First-principles data

According to PBE, the HfTiGa2As2 (100) surface [C2] (6.7 Å film) has a density of states within about 0.2 eV of the Fermi level of 0.670 states/eV per atom. According to PBEsol, the rutile-type CrO2 (001) surface (5.8 Å film) has an electron affinity of 5.6 eV. According to SevenNet-l3i5 (machine-learned potential), Mn3Ir [P63/mmc] has an energy of formation of -0.2 eV per atom. Experiment gives bulk NbP (non-centrosymmetric tetragonal, I41md) a band gap of 0 eV (metallic, no gap). According to r²SCAN+rVV10, the NbP (110) surface [I41md] (8.2 Å film) (remark: doubtful: so small a gap may close between the k-points) has a calculated band gap of 0.1 eV. At the r2SCAN level, the TaWC (11-20) surface [P3m1] (4.6 Å film) shows a surface energy of 3.6 J/m². At the LDA level, the AlGa5As6 (010) surface [Cm] (6.1 Å film) shows an ionization potential of 5.2 eV. According to PBE, a neutral vacant N site (VN) (next to 1 Ge and 2 Si) in GeSi5N8 [I-4] (28-atom cell, from the pure elements) has a defect formation energy of 4.0 eV. At the MACE-MPA-0 (machine-learned potential) level, Zr2Pt2Si3Ge [Pmm2] shows a shear modulus (Hill average) of 57.59 GPa, a Young's modulus (Hill average) of 149.8 GPa, a highest zone-centre vibration of the computed cell of 329.1 cm⁻¹, a Poisson's ratio (Hill average) of 0.300, a longitudinal speed of sound in a polycrystal of 4.750 km/s and a transverse speed of sound in a polycrystal of 2.537 km/s. According to PET-OMat-S (machine-learned potential), MoWSi2O8 [Immm] has a bulk modulus of 219 GPa. At the PBE level, the (100) surface of Ga5P2As3 [Imm2] (7.9 Å film) shows an ionization potential of 5.0 eV. At the r2SCAN level, neutral Mn on the Cd site (MnCd) in CdMnSe2 [Cm] (32-atom cell) shows a mean outward shift of the defect site's first shell of neighbours of -0.097 Å and a largest shift of a host atom of 0.108 Å. According to HSE06, BiSb3Se6 [Cm] has a calculated widest gap near the Fermi level of 0.436 eV and a calculated gap between filled and empty levels of 0.436 eV. At the LDA level, a sheet of Nb2W2MoS10 shows a work function of 6.0 eV. According to PBEsol, the InAlN2 (11-20) surface [P3m1] (9.9 Å film) has a surface energy of 1.5 J/m². At the PBE+D3(BJ) level, the InGa2As3 (100) surface [Imm2] (8.2 Å film) (remark: doubtful: it includes the strain energy of another functional's geometry) shows a surface energy of 0.7 J/m². At the PBEsol level, the (100) surface of InAlO3 [C2/m] (12.6 Å film) shows a mean distance to the nearest neighbour of 1.849 Å, a distance between the film's outermost nuclei of 10.46 Å and a shortest distance between two atoms of 1.753 Å.